Simulation summary

At the PBE level, N5Sc4Y (Immm) (sheared by +1.5% between the [100] and [010] axes) shows a theoretical band-gap energy of 0.0 eV.
At the PBEsol level, a 2D sheet of HfNbS4 (biaxial strain ε∥ = +2%) shows a theoretical band-gap energy of 0.0 eV.
According to PBE+D3(BJ), cubic antiperovskite AsBa3N (keeping the Ba3NP lattice) has a theoretical band-gap energy of 0.0 eV.
At the HSE06 level, AuCuO (Cmme) shows a theoretical band-gap energy of 1.4 eV.
At the PBE0@PBE level, NbO5Ta (P21/m) (uniaxial strain ε = +2.4% along [010]) shows a theoretical band-gap energy of 4.2 eV.
According to LAK, O8SiTi3 (P2/m) (ε_biax = -3.6% in the (001) plane, all other strains zero) has a theoretical band-gap energy of 2.4 eV.
At the r²SCAN+D3(BJ) level, Mo3NbS8 (Imm2) (+0.8% equibiaxial strain in (010)) shows a theoretical band-gap energy of 0.0 eV.
At the HSE06@PBE level, AlIn4P5 (Imm2) (ε_biax = -2.4% in the (100) plane, all other strains zero) shows a theoretical band-gap energy of 1.8 eV. In the lab, Al0.2In0.8P (P63mc) shows a band gap of 1.8 eV (nanostructure, 300 K, broad cathodoluminescence peak assigned to the shell).
According to PBE, GeSiTi (F222) (uniaxial [001] strain of +3%, laterally clamped) has a theoretical band-gap energy of 0.0 eV.
At the HSEsol level, HfZr3Se8 (I-42m) shows a theoretical band-gap energy of 1.2 eV.
According to PBE, AlCr4CuS8 (F-43m) (-0.75% equibiaxial strain in (001)) (remark: doubtful: the gap is so narrow that the bands may be crossed or inverted) has a theoretical band-gap energy of 0.0 eV.
According to optB88-vdW, Co2PdPt (P21/m) (keeping the Co2PdNi lattice) has a theoretical band-gap energy of 0.0 eV.
According to LAK, SeSnTe (P3m1) (2 GPa) has a theoretical band-gap energy of 0.0 eV.
At the HSE06 level, Al4As3P (Cm) shows a theoretical band-gap energy of 2.4 eV.
According to LDA, MgPbSSe (P3m1) (keeping the MgCdSSe lattice) has a theoretical band-gap energy of 0.4 eV.
At the PBEsol level, AlRh4SbZr2 (R-3m) (-2% equibiaxial strain in (0001)) shows a theoretical band-gap energy of 0.0 eV.
At the PBEsol level, O6ScY3 (R3) shows a theoretical band-gap energy of 4.5 eV.
According to LDA, MgTe (P6422) has a theoretical band-gap energy of 1.5 eV. Measurements on MgTe (phase not stated) find a band gap of 3.6 eV.
At the HSE06 level, InN4Sc3 (Cmmm) shows a theoretical band-gap energy of 1.9 eV.
At the HSE06@PBE level, Ga6P4SbAs (Pm) (-3.6% biaxial strain in the (001) plane) shows a theoretical band-gap energy of 0.8 eV.
According to HSE06@PBE, GeO8Si3 (C2) (-0.8% equibiaxial strain in (001)) has a theoretical band-gap energy of 6.8 eV.
According to PBE, Ti2RhGa (Pmmm) has a theoretical band-gap energy of 0.0 eV.
According to HSE06@PBE, BeCdP4Si2 (I-4) (4 GPa) has a theoretical band-gap energy of 2.0 eV.
According to GW (G0W0 from PBE), rock-salt MgS (Fm-3m) has a theoretical band-gap energy of 4.1 eV.